DFT results

Calculations on Ca₆HfSe₂S₆ (Fm3̄m, No. 225) with PET-OMat-S (machine-learned potential) yield an average volume per atom of 25.3 Å3/atom.

Calculations on CaPb₂Br₂Cl₄ (Cm, No. 8) with vdW-DF-C09 yield an average volume per atom of 29.0 Å3/atom.

With vdW-DF3-opt2, we obtain for SnBi₃ (Pmm2, No. 25) an average volume per atom of 32.9 Å3/atom.

With rVV10, we obtain for NbPtS₃Se (P3m1, No. 156) an average volume per atom of 20.6 Å3/atom.

Calculations on Sn₃GeSi (R3m, No. 160) with LDA yield an average volume per atom of 28.7 Å3/atom.

Calculations on Sn₃Si₇ (I4̄m2, No. 119) with HSE06 yield an average volume per atom of 23.9 Å3/atom.

With PBEsol, we obtain for Ba3SrAu2O4Cl2 (Cm) an average volume per atom of 24.2 Å3/atom.

Calculations on CaZn2P2 (P-3m1) (+1.5% biaxial strain in the (0001) plane) with PET-OMat-S (machine-learned potential) yield an average volume per atom of 19.8 Å3/atom. When unstrained CaZn2P2 (P-3m1) is measured, the volume is 19.31 Å³/atom (diffraction).

Calculations on Zr₂ZnGa (P4/mmm, No. 123) with PBEsol yield an average volume per atom of 17.9 Å3/atom.

Calculations on ZrPtSe₃Te (P3m1, No. 156) with LDA yield an average volume per atom of 22.7 Å3/atom.

Calculations on IrAg₂CuAl₄ (P3m1, No. 156) with vdW-DF-C09 yield an average volume per atom of 15.7 Å3/atom.

With r²SCAN, we obtain for RbNaSc2S4 (P-6m2) an average volume per atom of 22.3 Å3/atom.

Calculations on MoPt2-type VPt2 (Immm) (-1% biaxial strain in the (001) plane) with r²SCAN yield an average volume per atom of 14.2 Å3/atom. Experimentally, unstrained VPt2 (Immm) has a volume of 14.39 Å³/atom (diffraction).

With r2SCAN+SOC, we obtain for Ta₂TiMo₉ (Immm, No. 71) an average volume per atom of 15.9 Å3/atom.

With PBEsol, we obtain for WInO4 (Cmmm) (+3% biaxial strain in the (001) plane) an average volume per atom of 12.5 Å3/atom.

Calculations on SrYScTe₄ (P2/m, No. 10) (+1.6% (001) biaxial strain) with PBEsol yield an average volume per atom of 35.2 Å3/atom.

With r²SCAN, we obtain for ferroelectric orthorhombic HfO₂ (-1% (001) biaxial strain) an average volume per atom of 11.0 Å3/atom. Experimentally, unstrained HfO2 (P21/c) has a volume of 11.53 Å³/atom (diffraction).

With SCAN, we obtain for Mg₃Sc₃Zn₂Al (P6̄2m, No. 189) an average volume per atom of 20.0 Å3/atom.

Calculations on K₂SnH₆ (P3̄m1, No. 164) with PBEsol yield an average volume per atom of 13.8 Å3/atom.

Calculations on NaRbO₂ (Imm2, No. 44) with r²SCAN yield an average volume per atom of 19.1 Å3/atom.

Calculations on InGa₇As₈ (R3m, No. 160) with r²SCAN yield an average volume per atom of 23.4 Å3/atom.

Calculations on In2Ga2P2SbAs (P2) with PBEsol yield an average volume per atom of 25.4 Å3/atom.

Calculations on AuBiW₂O₈ (P1̄, No. 2) with PBEsol yield an average volume per atom of 13.9 Å3/atom.

Calculations on SrPdAg₄ (P6̄m2, No. 187) (-3% (101̄0) biaxial strain) with PBEsol yield an average volume per atom of 19.6 Å3/atom.

Calculations on TiMo₃CN₃ (Pm3̄m, No. 221) with SevenNet-l3i5 (machine-learned potential) yield an average volume per atom of 10.3 Å3/atom.

With LDA, we obtain for Hf₅In (P4/mmm, No. 123) an average volume per atom of 20.6 Å3/atom.

With SevenNet-l3i5 (machine-learned potential), we obtain for NiIn₂ (Fm3̄m, No. 225) (+1% (001) biaxial strain) an average volume per atom of 20.5 Å3/atom.

Calculations on TaNbMo₈ (Cmmm, No. 65) (-1% (001) biaxial strain) with r²SCAN yield an average volume per atom of 15.9 Å3/atom.

Calculations on AgScAu₂Si₂ (Amm2, No. 38) with HSE03 yield an average volume per atom of 17.6 Å3/atom.

Calculations on AlN (F4̄3m, No. 216) (+3% (001) biaxial strain) with mBEEF yield an average volume per atom of 10.6 Å3/atom. In experiments on unstrained AlN (P63mc), the volume is 10.43 Å³/atom (diffraction).

With r²SCAN, we obtain for MgCd₂ZnSSe₃ (Pm, No. 6) an average volume per atom of 25.7 Å3/atom.

With PET-MAD-S 1.6 (machine-learned potential), we obtain for KRb₂Nb₃O₉ (P3m1, No. 156) an average volume per atom of 13.5 Å3/atom.